Calculated properties

Formula, Symmetry, System, experiment, Functional, Remark, Result
Sc3CoIn, P63/mmc, "-2.4% uniaxial strain along [1-100], other dimensions held", -, DFT (PBEsol), -, mean density of states in a window of roughly ±0.2 eV centred on EF 0.923 states/eV per atom; strain-induced change in total energy 4.630 meV atom⁻¹; tension-positive uniaxial stress -2.888 GPa
triclinic Ga2Ag2STe3, "P1, no. 1", -, -, PET-OMAD-S (machine-learned potential), -, volume per atom 27 Å³ per atom
monoclinic Sn8PtPd5, "P2/m, no. 10", +1.2% shear strain between [001] and [010], -, SevenNet-l3i5 (machine-learned potential), -, strain-induced change in total energy 0.199 meV atom⁻¹; shear stress σs 0.244 GPa
VInO4-V, -, +0.8% biaxial strain in the (001) plane, -, r2SCAN meta-GGA, -, calculated energy gap 2.0 eV
orthorhombic InSr, "Cmcm, no. 63", -, -, r²SCAN+D3(BJ)-ATM, -, volume per atom 35 Å³ per atom
rhombohedral CdPb4S2Se3, "R-3m, no. 166", -, -, PET-OMat-S (machine-learned potential), -, lowest zone-centre optic mode frequency (negative when imaginary) 30.65 cm⁻¹
orthorhombic Pt2Zr, "Immm, no. 71", -, -, SOGGA, -, volume per atom 17 Å³ per atom
Au8Zn2In, C2/m, -, -, WC, -, calculated energy gap 0.0 eV
orthorhombic PdFePt2, "Imm2, no. 44", -, -, HSE06 hybrid DFT, -, net magnetization 1.1 μB/atom
rhombohedral Ag2LiPCl6, "R3, no. 146", "-3% biaxial strain in the (0001) plane, other dimensions held", -, r²SCAN+D3(BJ), -, strain-induced change in total energy 5.100 meV atom⁻¹; ⟨σ∥⟩ (tension positive) -0.749 GPa
tetragonal NaClF, "I4/mmm, no. 139", -, -, HSE06+BSE, -, binding energy Eb of the lowest-energy direct exciton 2.971 eV
orthorhombic Rh5Ta, "Cmmm, no. 65", -, -, HSE06 hybrid DFT, -, elastic-constant Debye temperature TD 467.7 K
triclinic VGaSe4, "P-1, no. 2", -, -, DFT (PBEsol), -, volume per atom 20 Å³ per atom
SrAu2Ga2, P4/nmm, at 2 GPa, -, DFT (PBEsol), -, mean density of states in a window of roughly ±0.2 eV centred on EF 0.432 states/eV per atom
tetragonal NiPdPt2Co2, "P4mm, no. 99", -, -, MACE-MPA-0 (machine-learned potential), without LO-TO splitting, highest phonon wavenumber at q = 0 (without LO–TO splitting) 220 cm⁻¹
Ga5N3Se3, Pmm2, -, -, HSE06 hybrid DFT, -, mean density of states in a window of roughly ±0.4 eV centred on EF 0.037 states/eV per atom
hexagonal NiMn6As2, "P-62m, no. 189", -, -, vdW-DF2, doubtful, mean density of states in a window of roughly ±0.2 eV centred on EF 0.945 states/eV per atom; spin polarization around the Fermi energy -30.94 %; highest spin moment of any atom 2.829 Bohr magnetons
TlLiHgTe2, I-4m2, -, -, MS0, doubtful, electron band mass 0.13 mₑ
monoclinic Al2InScN4, "C2/m, no. 12", -, -, DFT (PBEsol), -, B0 223 GPa
Sr2MgS3, P-3m1, -, -, HSE06 hybrid DFT, -, B0 58 GPa
wurtzite ZnO, "P63mc, no. 186", -, "volume 11.90 Å³/atom (293 K, diffraction)", Tersoff (force field), -, volume per atom 12 Å³ per atom
rhombohedral ScCsSSe, "R3m, no. 160", -, -, SevenNet-l3i5 (machine-learned potential), without LO-TO splitting, highest phonon wavenumber at q = 0 (without LO–TO splitting) 275 cm⁻¹
tetragonal Cu5Ru3Ta8, "P4mm, no. 99", -, -, DFT (PBEsol), without LO-TO splitting, highest phonon wavenumber at q = 0 (without LO–TO splitting) 227 cm⁻¹
rhombohedral GaHgN3O6, "R3, no. 146", -, -, HSE06 hybrid DFT, -, calculated energy gap 2.6 eV
cubic SnCoMn2, "F-43m, no. 216", at 10 GPa, -, PBEsol+DMFT, -, largest paramagnetic-state d-shell local moment at long times 3.367 Bohr magnetons; maximum equal-time d-shell moment 3.557 Bohr magnetons
GaInPAs, Pmm2, -, -, HSE06 hybrid DFT, -, calculated energy gap 1.1 eV
tetragonal CuGeOS, "P4/nmm, no. 129", -, -, vdW-DF3-opt2, -, volume per atom 18 Å³ per atom
SrCaIrGaO6, Cm, +2% uniaxial strain along [001], -, r2SCAN meta-GGA, -, net magnetization 0.2 μB/atom
tetragonal LiCaSb2, "I4/mmm, no. 139", -, -, HSE06 hybrid DFT, -, calculated energy gap 0.0 eV
hexagonal SnCoMg2, "P63/mmc, no. 194", +1% biaxial strain in the (0001) plane, -, TPSS, -, mean density of states in a window of roughly ±0.2 eV centred on EF 0.607 states/eV per atom
tetragonal ZnAu2LaGe, "P4/nmm, no. 129", -, -, MACE-MPA-0 (machine-learned potential), -, elastic modulus C44 25.96 GPa; Voigt-Reuss-Hill Poisson ratio ν_VRH 0.383; polycrystalline longitudinal elastic wave velocity vl 3.317 km s⁻¹; isotropic aggregate VS 1.446 km s⁻¹; elastic-constant Debye temperature TD 175.1 K
CrO, P42/mmc, -1.6% biaxial strain in the (001) plane, -, DFT (PBEsol), -, cell parameter a 2.779 Å; cell parameter along the c axis 5.504 Å; crystal density 5.312 g/cm3; mean distance to the closest neighbouring atom 1.956 Å; shortest O–neighbor distance in the first coordination shell 1.956 Å; longest O bond length in the first coordination shell 1.956 Å